Computed values

PET-MAD-S 1.6 (machine-learned potential) gives GeS$_2$ (Pa-3) a volume of 18.0 Å³/atom. When GeS2 (I-42d) is measured, the volume is 22.88 Å³/atom (diffraction). DFT-r2SCAN predicts that Li$_2$MgMn$_3$O$_8$ (R-3m) has a volume of 9.8 Å³/atom. DFT-PBE gives Fe$_2$RhNi (P4/mmm) a volume of 12.6 Å³/atom. AM05 gives rock salt ZrN a volume of 11.8 Å³/atom. When ZrN (Fm-3m) is measured, the volume is 11.99 Å³/atom (diffraction). PET-OMAD-S (machine-learned potential) gives Ba2CaB2O6 (C2/m) a volume of 13.6 Å³/atom. In the lab, Ba2CaB2O6 (C2/m) shows a volume of 13.76 Å³/atom (diffraction). DFT-PBEsol predicts that ordered Sn$_{0.25}$Ge$_{0.25}$Si$_{0.5}$O$_2$ (Pm) (biaxially strained by +0.75% in the (001) plane) has a volume of 9.3 Å³/atom. PBE+D3(BJ) predicts that NbW2MoSe8 (Imm2) has a volume of 20.0 Å³/atom. DFT-PBE predicts that MgTbCo (Pnma) has a volume of 19.8 Å³/atom. DFT-PBEsol predicts that Sn$_4$ZnSe$_5$ (I4/mmm) (under 2 GPa) has a volume of 24.2 Å³/atom. DFT-PBEsol predicts that ZrSiO$_4$ (P2) has a volume of 15.7 Å³/atom. In the lab, ZrSiO4 (I41/amd) shows a volume of 10.97 Å³/atom (diffraction). DFT-PBE gives TaV2CN2 (Amm2) a volume of 9.7 Å³/atom. PET-MAD-S 1.6 (machine-learned potential) gives rutile-type IrO$_2$ ([100] axis strained uniaxially by -1.6%) a volume of 10.6 Å³/atom. When unstrained IrO2 (P42/mnm) is measured, the volume is 10.68 Å³/atom (diffraction). DFT-PBEsol predicts that hcp Ag (biaxially strained by +0.75% in the (11-20) plane) has a volume of 16.8 Å³/atom. Experimentally, unstrained Ag (P63/mmc) has a volume of 17.81 Å³/atom (diffraction). PBE+U predicts that NiTeO$_4$ (P2$_1$/c) has a volume of 11.4 Å³/atom. PET-OMAD-S (machine-learned potential) predicts that HfNi$_2$Si$_2$ (I4/mmm) (biaxially strained by -1% in the (001) plane) has a volume of 13.1 Å³/atom. PET-OMAD-S (machine-learned potential) predicts that MgSn3 (P63/mmc) has a volume of 24.9 Å³/atom. rigid-ion Morse (force field) predicts that SnO$_2$ (P6$_2$22) has a volume of 24.0 Å³/atom. As measured, SnO2 (P42/mnm) has a volume of 11.97 Å³/atom (diffraction). DFT-PBEsol gives CrTaS$_4$ (Cmmm) a volume of 18.4 Å³/atom. SevenNet-l3i5 (machine-learned potential) gives Li2NbOsS6 (R-3) (at 8 GPa) a volume of 16.1 Å³/atom. DFT-PBE gives ordered WRuGe$_{0.5}$Si$_{3.5}$ (Pm) a volume of 13.8 Å³/atom. PET-OMat-S (machine-learned potential) predicts that L12-ordered Fe$_3$Pt has a volume of 13.1 Å³/atom. In the lab, it shows a volume of 14.49 Å³/atom (diffraction). DFT-PBEsol predicts that HgCuTa$_2$O$_6$ (R32) has a volume of 11.8 Å³/atom. PET-OMat-S (machine-learned potential) gives LuLaIr$_6$B$_4$ (P6/mmm) ([0001] axis strained uniaxially by -1.5%) a volume of 13.7 Å³/atom. PBE+D4 predicts that β-cristobalite SiO$_2$ (I-42d) (biaxially strained by +1% in the (001) plane) has a volume of 14.5 Å³/atom. In the lab, unstrained SiO2 (P3121) shows a volume of 12.58 Å³/atom (diffraction). DFT-PBEsol predicts that HgBa2CoO4 (P4/mmm) (+0.75% uniaxial strain along [100]) has a volume of 17.5 Å³/atom. DFT (LDA) predicts that ordered ZnGe$_{1.5}$Sn$_{1.5}$O$_4$ (P4mm) has a volume of 15.0 Å³/atom. MS2 gives B2 ZrRu (Pm-3m) (under 10 GPa) a volume of 16.3 Å³/atom. As measured, ZrRu (Pm-3m) at ambient pressure has a volume of 17.16 Å³/atom (diffraction). DFT-PBEsol predicts that CaCN$_2$ (R-3m) (biaxially strained by +1% in the (0001) plane) has a volume of 14.5 Å³/atom. Experimentally, unstrained CaCN2 (R-3m) has a volume of 14.54 Å³/atom (diffraction). GFN1-xTB (tight binding) predicts that ordered In$_{0.5}$Ga$_{0.5}$P$_{0.5}$As$_{0.5}$ (P3m1) (biaxially strained by +3% in the (0001) plane) has a volume of 25.6 Å³/atom. MACE-MPA-0 (machine-learned potential) predicts that NbMo$_3$ (P2/m) has a volume of 16.3 Å³/atom. DFT-PBEsol gives Pb$_2$SnTiO$_6$ (I4mm) a volume of 12.9 Å³/atom. MACE-MPA-0 (machine-learned potential) predicts that Ni2CuSn (Pmm2) has a volume of 13.3 Å³/atom. In the lab, Ni2CuSn (Fm-3m) shows a volume of 13.05 Å³/atom (diffraction).